crystal & space group & case & method & result & experiment \\
\hline
Y3ScCu4 & Im-3m & - & DFT-PBE & lattice parameter along the a axis 6.860 Å & - \\
ScInGaAlN4 & P2/m & - & DFT-PBEsol & lattice parameter along the a axis 5.290 Å; lattice parameter b 3.099 Å; length of lattice vector c 5.349 Å & - \\
CuAu-I ordered InGaAs$_{2}$ & P-4m2 & - & DFT-PBEsol & lattice parameter along the a axis 4.152 Å; length of lattice vector c 5.912 Å & - \\
LaYTaNbO$_{8}$ & C2 & - & DFT-r2SCAN & lattice parameter along the a axis 7.163 Å; lattice parameter b 11.22 Å; length of lattice vector c 5.137 Å; ρ$_{calc}$ 6.665 g cm⁻³; mean nearest-neighbor separation 1.970 Å; average nearest-neighbor distance around La (CN = 8) 2.477 Å & - \\
V$_{2}$CoNiSi$_{2}$ & P-4m2 & Ta incorporated on the vanadium sublattice, on 1 of 8 sublattice sites & DFT-PBE & lattice parameter along the a axis 3.872 Å; length of lattice vector c 5.483 Å; average nearest-neighbor distance at the 10-coordinate dopant site 2.627 Å; volumetric strain based on volume per atom 1.717 % & - \\
NaMgBO$_{3}$ & C2/c & - & DFT-PBE & lattice parameter along the a axis 5.057 Å; lattice parameter b 8.878 Å; length of lattice vector c 5.580 Å & a = 5.013, b = 8.801, c = 5.528 Å (295 K, powder X-ray diffraction, on the paper's own axes) \\
Sn$_{4}$S$_{3}$Se$_{4}$Te & P3m1 & - & r²SCAN+D3(BJ) & lattice parameter along the a axis 3.791 Å; length of lattice vector c 24.80 Å & - \\
Pb$_{2}$NiWO$_{6}$ & Fm-3m & - & DFT-r2SCAN & lattice parameter along the a axis 7.947 Å; ρ$_{calc}$ 9.966 g cm⁻³; mean nearest-neighbor separation 2.115 Å; average nearest-neighbor distance around Pb (CN = 12) 2.810 Å & a = 7.977 Å (cubic perovskite, 298 K, synthesised at high pressure, X-ray powder diffraction) \\
Ga$_{2}$AlNAs$_{2}$ & Pm & - & DFT-r2SCAN & lattice parameter along the a axis 6.471 Å; lattice parameter b 3.712 Å; length of lattice vector c 9.086 Å & - \\
chalcopyrite-type ZnGeP$_{2}$ & - & - & DFT-r2SCAN & lattice parameter along the a axis 5.447 Å; length of lattice vector c 10.73 Å & a = 5.465 Å \\
CsPbBr3 & I4/mcm & - & DFT-PBEsol & lattice parameter along the a axis 8.115 Å; length of lattice vector c 11.91 Å; ρ$_{calc}$ 4.910 g cm⁻³; mean nearest-neighbor separation 3.106 Å; closest atom–atom distance 2.965 Å & CsPbBr3 (orthorhombic, Pnma): density 4.87 g/cm³ (300 K) \\
Ge6Si & P1 & Ga substituting for Ge (site 1 of 12), 1 in 24 & DFT-PBEsol & lattice parameter along the a axis 3.972 Å; lattice parameter b 6.921 Å; length of lattice vector c 12.03 Å; average nearest-neighbor distance at the 4-coordinate dopant site 2.442 Å; volumetric strain based on volume per atom 0.141 % & - \\
LiScS$_{2}$ & P3m1 & - & DFT-PBE & lattice parameter along the a axis 3.986 Å; length of lattice vector c 19.78 Å & - \\
NiCoO$_{2}$ & R-3m & - & DFT-PBEsol & lattice parameter along the a axis 2.780 Å; length of lattice vector c 16.69 Å & - \\
Be$_{3}$ZnS$_{2}$Te$_{2}$ & R3m & - & DFT-PBE & lattice parameter along the a axis 3.842 Å; length of lattice vector c 37.51 Å; ρ$_{calc}$ 4.276 g cm⁻³; mean nearest-neighbor separation 2.286 Å; closest atom–atom distance 2.088 Å & - \\
In$_{4}$PAs$_{3}$ & Cm & Si incorporated on the As sublattice (site 4 of 4), dopant: Si, 8.33% & DFT-r2SCAN & lattice parameter along the a axis 14.87 Å; lattice parameter b 8.507 Å; length of lattice vector c 7.444 Å; average nearest-neighbor distance at the 4-coordinate dopant site 2.578 Å; volumetric strain based on volume per atom -0.144 % & - \\